- Ru2FeAl (Fm-3m, no. 225), -1.6% biaxial strain in the (110) plane: DFT-LDA (remark: not the ground state) magnetic moment 0.69 μB/atom
- Hf5In2N3 (R-3m, no. 166): GGA-PBEsol volume 15.3 Å³/atom
- C10H8Br2Cl2N2Pd (P-1, no. 2): PET-MAD-S 1.6+D3(BJ) (machine-learned potential) volume 13.9 Å³/atom [expt.: volume 14.00 Å³/atom (150 K, diffraction)]
- Pt (R-3m, no. 166), -2% biaxial strain in the (0001) plane: GGA-PBEsol theoretical band gap 0.00 eV [expt.: unstrained Pt (Fm-3m): band gap 0 eV (a metal, no gap)]